Simulation summary

r2SCAN run on Nb4 Rh1 V3 (space group P4/mmm) finished: net magnetic moment = 0.0 μB per atom
r2SCAN run on Ba8SnGe2 (space group C2/m) finished: net magnetic moment = 0.0 μB per atom
r²SCAN+rVV10 run on La2 Sb2 Sr1 (space group P4/mbm) finished: net magnetic moment = 0.0 μB per atom
r²SCAN+U run on Cu1 O12 P3 V2 (space group C2) finished: net magnetic moment = 0.1 μB per atom
r2SCAN run on In2 La8 Sn1 (space group Immm) finished: net magnetic moment = 0.0 μB per atom
r²SCAN+U+rVV10 run on Ag1 Ca2 Cl8 Mn1 (space group P2/m) finished: net magnetic moment = 0.3 μB per atom
r2SCAN run on Ga1 Mn4 V1 (space group C2/m) finished: net magnetic moment = 0.0 μB per atom
r2SCAN run on D019 Fe3Sn finished: net magnetic moment = 2.0 μB per atom [experiment: saturation moment per atom = 1.7 μB (single crystal, 2 K, SQUID magnetometry)]
r2SCAN run on K3 Mg1 Np2 O9 (space group P-3m1) finished: net magnetic moment = 0.0 μB per atom
r2SCAN run on Mg2 Mn1 Rh9 (space group P4/mmm) finished: net magnetic moment = 0.3 μB per atom
r2SCAN run on Ir1 Ni9 Zn2 (space group P4/mmm) finished: net magnetic moment = 0.5 μB per atom
r²SCAN+U run on Li3Co(CO3)(PO4) (space group P21/m) finished: net magnetic moment = 0.0 μB per atom
r²SCAN+U run on Fe1 O8 S2 (space group R3) finished: net magnetic moment = 0.2 μB per atom
r2SCAN run on Mn4Pd3Au8 (space group P4/mmm) finished: net magnetic moment = 1.2 μB per atom
r2SCAN run on Cr1 Mn1 Rh1 Zn1 (space group F-43m) finished: net magnetic moment = 0.1 μB per atom
r2SCAN run on Cr5 Rh6 Sn1 (space group Immm) finished: net magnetic moment = 0.0 μB per atom
r2SCAN run on Mn1 Rh2 Ti1 (space group P4/mmm) finished: net magnetic moment = 0.0 μB per atom
r2SCAN run on Al1 Sc5 (space group P4/mmm) finished: net magnetic moment = 0.3 μB per atom
r2SCAN run on C1 Mg1 Ti1 Zr2 (space group P4/mmm) finished: net magnetic moment = 0.0 μB per atom
r²SCAN+rVV10 run on EuSn2I6 (space group R-3m) finished: net magnetic moment = 0.8 μB per atom
r2SCAN run on Ga1 La2 Mg1 (space group P4/mmm) finished: net magnetic moment = 0.0 μB per atom
r²SCAN+U+rVV10 run on Cl8 Cs1 Fe2 Pd1 (space group C2/m) finished: net magnetic moment = 0.0 μB per atom
r2SCAN run on Cr1 Fe1 Zr1 (space group Amm2) finished: net magnetic moment = 0.3 μB per atom
r²SCAN+U+rVV10 run on Ag1 Cl6 Cs1 Mn1 (space group P312) finished: net magnetic moment = 0.3 μB per atom